Computed values

When Ba2MgS2Br2 (space group I4/mmm) ((001) plane strained biaxially by +1.2%) is calculated with DFT-HSE06, the lattice constant a is 5.022 Å, the lattice constant c is 16.54 Å, the density is 4.164 g/cm³, the mean distance to the nearest neighbour is 2.835 Å, the shortest distance from Mg to its first shell of neighbours is 2.511 Å and the longest distance from Mg to its first shell of neighbours is 2.511 Å.
When SrLaAgZn (space group Pm) is calculated with DFT-r2SCAN, the lattice constant a is 4.099 Å, the lattice constant b is 4.812 Å, the lattice constant c is 6.338 Å, the density is 5.609 g/cm³ and the mean distance to the nearest neighbour is 3.071 Å.
We ran DFT-r2SCAN on MnP-type MoAs and found that its lattice constant a is 6.038 Å, its lattice constant b is 3.380 Å, its lattice constant c is 6.373 Å, its density is 8.724 g/cm³, its mean distance to the nearest neighbour is 2.538 Å and its shortest distance from As to its first shell of neighbours is 2.538 Å.
When rhombohedral LaNiO3 is calculated with DFT-r2SCAN, the lattice constant a is 5.425 Å, the lattice constant c is 13.08 Å, the density is 7.337 g/cm³, the mean distance to the nearest neighbour is 2.034 Å, the shortest distance from Ni to its first shell of neighbours is 1.923 Å and the longest distance from Ni to its first shell of neighbours is 1.923 Å. In the lab, it shows a = 5.454, c = 13.106 Å (diffraction) and a density of 7.219 g/cm³ (rhombohedral).
When BaAl2HfO6 (space group I-42m) is calculated with DFT-r2SCAN, the lattice constant a is 5.313 Å, the lattice constant c is 7.564 Å, the density is 7.246 g/cm³ and the mean distance to the nearest neighbour is 2.013 Å.
We ran r²SCAN+rVV10 on WMo2Te6 (space group C2/m) and found that its lattice constant a is 14.66 Å, its lattice constant b is 3.514 Å, its lattice constant c is 10.72 Å, its density is 8.148 g/cm³, its mean distance to the nearest neighbour is 2.679 Å and its β of the conventional cell is 122.6 °.
When Ti5WCo4 (space group P4/mmm) (P = 5 GPa) is calculated with DFT-r2SCAN, the lattice constant a is 3.006 Å, the lattice constant c is 14.60 Å, the density is 8.290 g/cm³, the mean distance to the nearest neighbour is 2.561 Å, the shortest distance from Ti to its first shell of neighbours is 2.521 Å and the longest distance from Ti to its first shell of neighbours is 3.201 Å.
We ran r²SCAN+D3(BJ) on C4H6I2N2Zn (space group Cmcm) (P = 4 GPa) and found that its lattice constant a is 8.050 Å, its lattice constant b is 10.07 Å, its lattice constant c is 9.995 Å, its density is 3.290 g/cm³, its mean distance to the nearest neighbour is 1.348 Å and its shortest distance from I to its first shell of neighbours is 2.494 Å. Measurements on C4H6I2N2Zn (Cmcm) find a = 8.705, b = 11.391, c = 10.512 Å (220 K, diffraction, on the paper's own axes).
We ran DFT-r2SCAN on HfCrN (space group P4/nmm) and found that its lattice constant a is 3.103 Å, its lattice constant c is 7.367 Å, its density is 11.45 g/cm³, its mean distance to the nearest neighbour is 2.124 Å, its shortest distance from Cr to its first shell of neighbours is 2.085 Å and its longest distance from Cr to its first shell of neighbours is 2.085 Å.
When Zr3Ni4Ge2Si2 (space group Immm) ((010) plane strained biaxially by +2%) is calculated with DFT-r2SCAN, the lattice constant a is 3.950 Å, the lattice constant b is 6.344 Å, the lattice constant c is 13.09 Å, the density is 7.189 g/cm³, the mean distance to the nearest neighbour is 2.486 Å and the shortest distance from Si to its first shell of neighbours is 2.357 Å.
We ran DFT-r2SCAN on TiMo2Al2 (space group P4/mbm) ((110) plane strained biaxially by -3.6%) and found that its lattice constant a is 6.713 Å, its lattice constant c is 3.269 Å, its density is 6.633 g/cm³, its mean distance to the nearest neighbour is 2.487 Å, its shortest distance from Al to its first shell of neighbours is 2.370 Å and its longest distance from Al to its first shell of neighbours is 2.686 Å.
We ran DFT-r2SCAN on Ru2NiRhAl2 (space group P4mm) (P = 5 GPa) and found that its lattice constant a is 2.870 Å, its lattice constant c is 18.45 Å, its density is 9.129 g/cm³ and its mean distance to the nearest neighbour is 2.512 Å.
We ran DFT-r2SCAN on Zr4HfAlN6 (space group C2/m) ((001) plane strained biaxially by -0.5%) and found that its lattice constant a is 12.31 Å, its lattice constant b is 3.244 Å, its lattice constant c is 8.067 Å, its density is 7.093 g/cm³, its mean distance to the nearest neighbour is 2.044 Å and its shortest distance from Zr to its first shell of neighbours is 2.038 Å.
We ran DFT-r2SCAN on Au6Al (space group R-3) (P = 20 GPa) and found that its lattice constant a is 11.60 Å, its lattice constant c is 2.812 Å, its density is 18.39 g/cm³, its mean distance to the nearest neighbour is 2.567 Å, its shortest distance from Au to its first shell of neighbours is 2.567 Å and its longest distance from Au to its first shell of neighbours is 2.896 Å.
We ran DFT-HSE06 on reidite (ZrSiO4) (space group I41/a) (at 4 GPa) and found that its lattice constant a is 4.711 Å, its lattice constant c is 10.41 Å, its density is 5.269 g/cm³, its mean distance to the nearest neighbour is 1.725 Å, its shortest distance from Si to its first shell of neighbours is 1.643 Å and its longest distance from Si to its first shell of neighbours is 1.643 Å. Measurements on ZrSiO4 (scheelite type, I41/a) at ambient pressure find a density of 5.19 g/cm³. Measurements on ZrSiO4 (scheelite, I41/a) at ambient pressure find a = 4.734 Å.
We ran DFT-r2SCAN on Cu3AsS4 (space group I-42m) (P = 4.5 GPa) and found that its lattice constant a is 5.174 Å, its lattice constant c is 10.30 Å, its density is 4.741 g/cm³, its mean distance to the nearest neighbour is 2.232 Å, its shortest distance from S to its first shell of neighbours is 2.226 Å and its longest distance from S to its first shell of neighbours is 2.258 Å. Experimentally, Cu3AsS4 (luzonite, I-42m) at ambient pressure has a = 5.289, c = 10.44 Å and a density of 4.438 g/cm³ (calculated from lattice constants, X-ray cell).
When hcp Ar (space group P63/mmc) is calculated with HSE06+D3, the lattice constant a is 3.914 Å, the lattice constant c is 6.399 Å, the density is 1.563 g/cm³, the mean distance to the nearest neighbour is 3.914 Å, the shortest distance from Ar to its first shell of neighbours is 3.914 Å and the longest distance from Ar to its first shell of neighbours is 3.917 Å. Experiment gives it a = 3.76, c = 6.141 Å (β, hP2, below 83.8 K). Experiment gives Ar (fcc, Fm-3m) a density of 1.771 g/cm³ (0 K).
When FeCoNi3 (space group R3m) (P = 8 GPa) is calculated with DFT-r2SCAN, the lattice constant a is 2.447 Å, the lattice constant c is 30.19 Å, the density is 9.251 g/cm³, the mean distance to the nearest neighbour is 2.443 Å, the shortest distance from Ni to its first shell of neighbours is 2.436 Å and the longest distance from Ni to its first shell of neighbours is 2.479 Å.
We ran r²SCAN+D3(BJ) on C16H30Si2 (space group P-1) (P = 1 GPa) and found that its lattice constant a is 5.987 Å, its lattice constant c is 8.667 Å, its density is 1.171 g/cm³, its mean distance to the nearest neighbour is 1.150 Å, its shortest distance from Si to its first shell of neighbours is 1.866 Å and its longest distance from Si to its first shell of neighbours is 1.883 Å. In experiments on C16H30Si2 (P-1), a = 6.363, b = 8.963, c = 9.157 Å (single crystal, 178 K, single-crystal X-ray diffraction, on the paper's own axes).
We ran DFT-HSE06 on Ga2S2Te (space group I41md) (-1% biaxial strain in the (110) plane) and found that its lattice constant a is 7.133 Å, its lattice constant c is 10.15 Å, its density is 4.259 g/cm³, its mean distance to the nearest neighbour is 2.344 Å, its shortest distance from Ga to its first shell of neighbours is 2.290 Å and its longest distance from Ga to its first shell of neighbours is 2.559 Å.
When Ca2Ir3As4 (space group P4mm) is calculated with DFT-r2SCAN, the lattice constant a is 4.155 Å, the lattice constant c is 9.952 Å, the density is 9.246 g/cm³, the mean distance to the nearest neighbour is 2.593 Å, the shortest distance from As to its first shell of neighbours is 2.382 Å and the longest distance from As to its first shell of neighbours is 2.528 Å.
When C20H14F4O4 (space group P-1) (P = 1 GPa) is calculated with r²SCAN+D3(BJ) (remark: doubtful: two programs disagree under rVV10), the lattice constant a is 3.818 Å, the lattice constant b is 9.936 Å and the change in volume is -7.041 %.
We ran DFT-r2SCAN on PX-phase PbTiO3 (P = 5 GPa) and found that its lattice constant a is 12.07 Å, its lattice constant c is 3.780 Å, its density is 7.308 g/cm³, its mean distance to the nearest neighbour is 1.910 Å, its shortest distance from O to its first shell of neighbours is 1.770 Å and its longest distance from O to its first shell of neighbours is 1.947 Å. In experiments on PbTiO3 (P4mm) at ambient pressure, the density is 7.94 g/cm³. In experiments on PbTiO3 (I4/m) at ambient pressure, a = 12.385, c = 3.82 Å (293 K, diffraction).
When NiAu3In (space group I4mm) (P = 5 GPa) is calculated with DFT-r2SCAN, the lattice constant a is 3.096 Å, the lattice constant c is 17.04 Å, the density is 15.54 g/cm³, the mean distance to the nearest neighbour is 2.724 Å, the shortest distance from In to its first shell of neighbours is 2.890 Å and the longest distance from In to its first shell of neighbours is 3.736 Å.
When BaTi2O5 (space group Pnma) (uniaxial [010] strain of +0.8%) is calculated with DFT-r2SCAN, the lattice constant a is 10.24 Å, the lattice constant b is 3.956 Å, the lattice constant c is 10.90 Å, the density is 4.710 g/cm³, the mean distance to the nearest neighbour is 1.942 Å and the shortest distance from Ba to its first shell of neighbours is 2.724 Å. In experiments on BaTi2O5 (Pnma), a = 10.238, b = 3.927, c = 10.928 Å (diffraction, on the paper's own axes). In experiments on unstrained BaTi2O5 (monoclinic, C2), the density is 5.2 g/cm³ (single crystal).
When MoRh2Pt (space group Pmm2) is calculated with DFT-r2SCAN, the lattice constant a is 2.757 Å, the lattice constant b is 4.373 Å, the lattice constant c is 4.815 Å, the density is 14.21 g/cm³, the mean distance to the nearest neighbour is 2.684 Å and the shortest distance from Mo to its first shell of neighbours is 2.670 Å.
We ran DFT-HSE06 on MgCdZn4O6 (space group P3) (+3% biaxial strain in the (0001) plane) and found that its lattice constant a is 5.926 Å, its lattice constant c is 5.111 Å, its density is 5.279 g/cm³, its mean distance to the nearest neighbour is 2.009 Å, its shortest distance from O to its first shell of neighbours is 1.966 Å and its longest distance from O to its first shell of neighbours is 2.274 Å.
We ran DFT-PBEsol on AuCoS2 (space group R-3m) and found that its lattice constant a is 3.314 Å, its lattice constant c is 20.51 Å, its density is 8.173 g/cm³ and its mean distance to the nearest neighbour is 2.236 Å.
We ran DFT-PBEsol on TbPtAs (space group F-43m) and found that its lattice constant a is 6.344 Å, its density is 11.16 g/cm³ and its mean distance to the nearest neighbour is 2.747 Å.
When In9SnBi2 (space group P4/mmm) ((001) plane strained biaxially by +0.5%) is calculated with DFT-r2SCAN, the lattice constant a is 4.611 Å, the lattice constant c is 15.79 Å, the density is 7.769 g/cm³, the mean distance to the nearest neighbour is 3.261 Å, the shortest distance from Sn to its first shell of neighbours is 3.260 Å and the longest distance from Sn to its first shell of neighbours is 3.421 Å.
When C12H12N2Te2 (space group P-1) (uniaxial [001] strain of +1.5%) is calculated with r²SCAN+D3(BJ), the lattice constant a is 6.747 Å, the lattice constant b is 7.458 Å, the lattice constant c is 7.804 Å, the density is 2.299 g/cm³, the mean distance to the nearest neighbour is 1.218 Å and the shortest distance from N to its first shell of neighbours is 1.334 Å.
When 6R-TaSe2 (space group R3m) (+1% uniaxial strain along [11-20]) is calculated with r²SCAN+D3(BJ), the lattice constant a is 3.468 Å, the lattice constant c is 37.81 Å, the density is 8.521 g/cm³, the mean distance to the nearest neighbour is 2.587 Å, the shortest distance from Ta to its first shell of neighbours is 2.585 Å and the longest distance from Ta to its first shell of neighbours is 2.601 Å. As measured, unstrained TaSe2 (2H, P63/mmc) has a density of 8.66 g/cm³. As measured, unstrained TaSe2 (6R, R3m) has a = 3.455 Å.